{"compound": "TiSi2O6", "space_group": "C2", "system": "under +3.6% shear between [001] and [010]", "method": "DFT (r2SCAN)", "remark": "doubtful", "effective mass of electrons [m_0]": 6.66}
{"compound": "PbTaNbO6", "space_group": "P-1", "system": "P-1 order with 67% unlike pairs", "method": "DFT (PBEsol)", "remark": "doubtful: it relaxed to a cell whose proportions differ from the given one's by over 8%", "atomic volume [A^3/atom]": 14.7}
{"compound": "C2N2", "space_group": "Pbca", "method": "HSE06+D3", "remark": "doubtful: the cell may not be fully relaxed", "reciprocal of the direction-averaged inverse hole effective mass [m_0]": 3.291}
{"compound": "C5H5FIN", "space_group": "P21/m", "system": "at p = 3 GPa", "method": "HSE06+D3", "a [Å]": 6.523, "unit-cell edge length b [Å]": 5.765, "c-axis lattice parameter [Å]": 8.001, "calculated density [g/cc]": 2.533, "mean nearest-neighbor separation [Å]": 1.205, "minimum distance from C to its nearest neighbors [Å]": 1.076}
{"compound": "Zn3P2O8", "space_group": "P-1", "system": "-1.5% uniaxial strain along [010]", "method": "DFT (PBEsol)", "atomic volume [A^3/atom]": 11.2, "lab value": "unstrained Zn3P2O8 (C2/c): volume = 12.80 Å³/atom (diffraction)"}
{"compound": "AgYO2", "space_group": "R-3m", "method": "hybrid DFT (HSE06)", "calculated E_gap [eV]": 3.85}
{"compound": "Sn3Ru2La9", "space_group": "P-3m1", "method": "DFT (PBEsol)", "electronic density of states near the Fermi level (within about 0.4 eV) [states/eV per atom]": 0.810}
{"compound": "Hg2NCl", "space_group": "P63/mmc", "method": "DFT (PBEsol)", "effective mass of electrons [m_0]": 0.35}
{"compound": "ZnCd5Se4Te2", "space_group": "P3m1", "method": "SOGGA", "atomic volume [A^3/atom]": 28.8}
{"compound": "WTiZr2N4", "space_group": "C2/m", "system": "ε_biax = -1.5% in the (100) plane, all other strains zero", "method": "DFT (r2SCAN)", "remark": "doubtful", "elastic strain energy [meV atom⁻¹]": 10.84}
{"compound": "NiAg2Cu2Al5", "space_group": "Cm", "method": "MGGAC", "electronic density of states near the Fermi level (within about 0.2 eV) [states/eV per atom]": 0.233}
{"compound": "Li2BaSiO4", "space_group": "I-42m", "system": "+1% biaxial strain in the (100) plane", "method": "TASK", "remark": "doubtful", "reciprocal of the direction-averaged inverse hole effective mass [m_0]": 1.287}
{"compound": "Ru2CeMgP2", "space_group": "P-3m1", "method": "PET-OMat-S (machine-learned potential)", "ΔHf [eV atom⁻¹]": -0.76}
{"compound": "CoPt5", "space_group": "C2/m", "system": "at 16 GPa", "method": "LDA+SOC", "electronic density of states near the Fermi level (within about 0.2 eV) [states/eV per atom]": 1.339, "max. atomic spin moment ms [μ_B]": 1.777, "maximum magnitude of the site-projected orbital moment [μ_B]": 0.047}
{"compound": "Al2Se3", "space_group": "I41md", "method": "hybrid DFT (HSE06)", "K0 [GPa]": 28}
{"compound": "LaKCl4", "space_group": "P4/mmm", "method": "PET-MAD-S 1.6 (machine-learned potential)", "elastic constant C44 [GPa]": 8.61, "ν_VRH": 0.294, "polycrystalline longitudinal sound velocity [km s⁻¹]": 4.002, "transverse elastic wave velocity in the polycrystal [km s⁻¹]": 2.161, "Debye temperature ΘD from the average sound velocity [K]": 233.2}
{"compound": "V4W", "space_group": "I4/m", "method": "DFT (PBEsol)", "electronic density of states near the Fermi level (within about 0.2 eV) [states/eV per atom]": 1.380}
{"compound": "Ti5C2N3", "space_group": "Immm", "system": "-3% biaxial strain in the (001) plane", "method": "DFT (PBEsol)", "atomic volume [A^3/atom]": 9.1}
{"compound": "AlGa4BN6", "space_group": "P3m1", "method": "DFT (r2SCAN)", "effective mass of electrons [m_0]": 0.24}
{"compound": "TaCu2LiSeS3", "space_group": "Cm", "method": "DFT (PBEsol)", "atomic volume [A^3/atom]": 22.7}
{"compound": "Ge2N2O", "space_group": "Cmc21", "system": "-0.75% [100] uniaxial strain", "method": "DFT (PBEsol)", "calculated E_gap [eV]": 2.70}
{"compound": "NaCsGeF6", "space_group": "P312", "method": "MN15-L", "reciprocal of the direction-averaged inverse hole effective mass [m_0]": 3.203}
{"compound": "In4Al3Sb2As5", "space_group": "R3m", "method": "PET-MAD-S 1.6 (machine-learned potential)", "elastic constant C44 [GPa]": 24.45, "ν_VRH": 0.294, "Vickers hardness HV from an empirical formula [GPa]": 4.053, "polycrystalline longitudinal sound velocity [km s⁻¹]": 4.313, "transverse elastic wave velocity in the polycrystal [km s⁻¹]": 2.330, "Debye temperature ΘD from the average sound velocity [K]": 255.6}
{"compound": "MgHg2S3", "space_group": "Imm2", "method": "DFT (LDA)", "calculated E_gap [eV]": 0.42}
{"compound": "ZnGeO3", "space_group": "R-3", "method": "DFT (r2SCAN)", "calculated density [g/cc]": 6.144, "mean nearest-neighbor separation [Å]": 1.870, "a [Å]": 5.026, "c-axis lattice parameter [Å]": 27.58, "Ge-site bond distance averaged over the first neighbor shell [Å]": 1.869}
{"compound": "ZnO", "space_group": "R3m", "method": "hybrid DFT (HSE06)", "calculated E_gap [eV]": 2.41, "lab value": "ZnO (hexagonal): band gap = 3.3 eV (4 K, direct)"}
{"compound": "CoPdO3", "space_group": "R3c", "method": "DFT (PBEsol)", "electronic density of states near the Fermi level (within about 0.2 eV) [states/eV per atom]": 0.682}
{"compound": "PbSe", "space_group": "Pm-3m", "system": "at p = 4 GPa", "method": "hybrid DFT (HSE06)", "remark": "doubtful", "electronic density of states near the Fermi level (within about 0.2 eV) [states/eV per atom]": 0.250}
{"compound": "Y5Ge3", "space_group": "P63/mcm", "system": "at p = 3 GPa", "method": "DFT (PBEsol)", "atomic volume [A^3/atom]": 23.4}
{"compound": "Mn4PtPdNi2", "space_group": "Cmmm", "system": "at 10 GPa", "method": "DFT (PBEsol)", "calculated E_gap [eV]": 0.00}
{"compound": "MnCuRbTe2", "space_group": "I-4m2", "system": "-2.4% [001] uniaxial strain", "method": "mBJ", "total magnetic moment per atom [Bohr magnetons per atom]": 1.00}
{"compound": "AlGaPd2Cd4", "space_group": "P-6m2", "system": "under biaxial strain of -2.4% in the (0001) plane", "method": "hybrid DFT (HSE06)", "calculated E_gap [eV]": 0.00}